DFT results

BLYP run on La2IrPd [P4/mmm, no. 123], (110)-oriented surface, film 5.0 angstroms in thickness (remark: doubtful) finished: D(E) averaged from about 0.2 eV below to about 0.2 eV above EF = 0.513 states/eV per atom
DFT (r2SCAN) run on TaNbC2 [P4/nmm, no. 129] finished: D(E) averaged from about 0.2 eV below to about 0.2 eV above EF = 0.320 states/eV per atom
DFT (PBEsol) run on La3ScZn4 [P4/mmm, no. 123], (110)-oriented surface, film 9.8 angstroms in thickness finished: D(E) averaged from about 0.2 eV below to about 0.2 eV above EF = 1.124 states/eV per atom
hybrid DFT (HSE06) run on Nb3WMo2 [Imma, no. 74], (001)-oriented surface, film 6.8 angstroms in thickness finished: D(E) averaged from about 0.2 eV below to about 0.2 eV above EF = 0.809 states/eV per atom
DFT (PBEsol) run on Fe2Rh2Pt5 [Fmmm] finished: D(E) averaged from about 0.2 eV below to about 0.2 eV above EF = 1.107 states/eV per atom, spin polarization near EF = -1.02 %, highest spin moment of any atom = 3.019 μB
r2SCAN+rVV10 run on Ru5Ni3 [P-6m2, no. 187], (11-20)-oriented surface, film 6.6 angstroms in thickness finished: D(E) averaged from about 0.2 eV below to about 0.2 eV above EF = 1.549 states/eV per atom
DFT (r2SCAN) run on La2CoNiO6 [R-3], (11-20) surface, 5.4 Å film finished: D(E) averaged from about 0.2 eV below to about 0.2 eV above EF = 0.320 states/eV per atom, spin polarization near EF = -55.12 %, highest spin moment of any atom = 2.198 μB
MS-B86bl run on Gd2Tl [P63/mmc, no. 194] finished: D(E) averaged from about 0.2 eV below to about 0.2 eV above EF = 0.869 states/eV per atom, spin polarization near EF = 32.30 %, highest spin moment of any atom = 7.166 μB
SG4 run on Hf4RuZn3 [P4/mmm, no. 123], (110)-oriented surface, film 11.5 angstroms in thickness finished: D(E) averaged from about 0.2 eV below to about 0.2 eV above EF = 0.720 states/eV per atom
DFT (PBEsol) run on CaNi2Ga [P63/mmc], (11-20) surface, 10.2 Å film (remark: doubtful) finished: D(E) averaged from about 0.2 eV below to about 0.2 eV above EF = 0.761 states/eV per atom
AM05 run on Ca3Cu4Si2 [C2/m, no. 12], (010)-oriented surface, film 4.0 angstroms in thickness finished: D(E) averaged from about 0.2 eV below to about 0.2 eV above EF = 0.538 states/eV per atom
r2SCAN+D3(BJ) run on NbPt2Pd6 [C2/m], (001) surface, 5.9 Å film finished: D(E) averaged from about 0.2 eV below to about 0.2 eV above EF = 0.903 states/eV per atom
DFT-LDA run on TaSn2 [Fddd, no. 70], (010)-oriented surface, film 9.8 angstroms in thickness finished: D(E) averaged from about 0.2 eV below to about 0.2 eV above EF = 0.649 states/eV per atom
BEEF-vdW run on Pd8SnAs2 [P-1, no. 2], (100)-oriented surface, film 13.4 angstroms in thickness finished: D(E) averaged from about 0.2 eV below to about 0.2 eV above EF = 0.438 states/eV per atom
rev-vdW-DF2 run on Cu7Zn2, (10-10) film, about 12 Å thick, with Ag for the outermost Cu finished: D(E) averaged from about 0.2 eV below to about 0.2 eV above EF = 0.350 states/eV per atom
HSE06+D3(BJ) run on IrPt2S6 [C2/m], sheet, 2 layers finished: D(E) averaged from about 0.2 eV below to about 0.2 eV above EF = 0.267 states/eV per atom
DFT (r2SCAN) run on Ru4Rh [P-3m1, no. 164], (10-10)-oriented surface, film 9.3 angstroms in thickness finished: D(E) averaged from about 0.2 eV below to about 0.2 eV above EF = 1.250 states/eV per atom
r2SCAN+rVV10 run on Ti3Cu2Al4 [C2/m, no. 12], (110)-oriented surface, film 11.2 angstroms in thickness finished: D(E) averaged from about 0.2 eV below to about 0.2 eV above EF = 0.680 states/eV per atom
DFT (PBEsol) run on VMnFeGa [F-43m, no. 216] finished: D(E) averaged from about 0.2 eV below to about 0.2 eV above EF = 0.687 states/eV per atom, mean magnitude of the group velocity on the Fermi surface = 1.960 10⁵ m/s, spin polarization near EF = -80.61 %, G_Hill = 118.1 GPa, isotropic Young's modulus in the Voigt–Reuss–Hill (VRH) scheme = 303.5 GPa, second-order elastic constant C11 = 352.3 GPa
PBEsol+SOC run on TiCo2P2 [P-3m1, no. 164], (11-20)-oriented surface, film 3.6 angstroms in thickness finished: D(E) averaged from about 0.2 eV below to about 0.2 eV above EF = 1.232 states/eV per atom, largest magnitude of the atomic orbital moment μL = 0.053 μB
DFT (PBEsol) run on CaMgBi [I4/mmm], (100) surface, 9.0 Å film finished: D(E) averaged from about 0.2 eV below to about 0.2 eV above EF = 0.366 states/eV per atom
DFT (PBEsol) run on YScSb2 [Pmmn, no. 59], (010)-oriented surface, film 12.0 angstroms in thickness finished: D(E) averaged from about 0.2 eV below to about 0.2 eV above EF = 0.163 states/eV per atom
TM run on HfRuSb [F-43m, no. 216] finished: D(E) averaged from about 0.2 eV below to about 0.2 eV above EF = 1.232 states/eV per atom, mean magnitude of the group velocity on the Fermi surface = 2.943 10⁵ m/s
DFT (PBEsol) run on Ba2Pd6GeAs [R-3m], (11-20) surface, 10.0 Å film finished: D(E) averaged from about 0.2 eV below to about 0.2 eV above EF = 0.337 states/eV per atom
DFT-LDA run on Sc4Ru3Si, (110)-cut slab, roughly 9 angstroms thick, using the ordered phase's crystallographic axes, outermost ruthenium atoms replaced by osmium finished: D(E) averaged from about 0.2 eV below to about 0.2 eV above EF = 0.849 states/eV per atom
DFT (PBEsol) run on La6Ru2Zn [C2/m], (010) surface, 10.5 Å film finished: D(E) averaged from about 0.2 eV below to about 0.2 eV above EF = 1.012 states/eV per atom
r2SCAN+rVV10 run on CoNi4 [I4/m, no. 87], (001)-oriented surface, film 3.5 angstroms in thickness finished: D(E) averaged from about 0.2 eV below to about 0.2 eV above EF = 1.240 states/eV per atom, spin polarization near EF = -72.73 %, highest spin moment of any atom = 2.146 μB
hybrid DFT (HSE06) run on Ca3Cu2Al7 [C2/m, no. 12], (100)-oriented surface, film 9.0 angstroms in thickness finished: D(E) averaged from about 0.2 eV below to about 0.2 eV above EF = 0.347 states/eV per atom
DFT (PBEsol) run on ThCr2Si2-type LaCo2P2 finished: D(E) averaged from about 0.2 eV below to about 0.2 eV above EF = 0.741 states/eV per atom, spin polarization near EF = 36.40 %, highest spin moment of any atom = 0.393 μB [experiment: ordered moment = 0.44 μB (tetragonal ThCr2Si2-type, for Co, neutron powder diffraction)]
DFT (r2SCAN) run on Ag3SiTe4 [I-42m], (100) surface, 15.4 Å film finished: D(E) averaged from about 0.2 eV below to about 0.2 eV above EF = 0.401 states/eV per atom
r2SCAN+SOC run on WRh2 [I41/amd, no. 141], (001)-oriented surface, film 11.5 angstroms in thickness finished: D(E) averaged from about 0.2 eV below to about 0.2 eV above EF = 0.806 states/eV per atom
optB86b-vdW run on TiRuRhZn, (110)-cut slab, around 8 Å in thickness finished: D(E) averaged from about 0.2 eV below to about 0.2 eV above EF = 0.637 states/eV per atom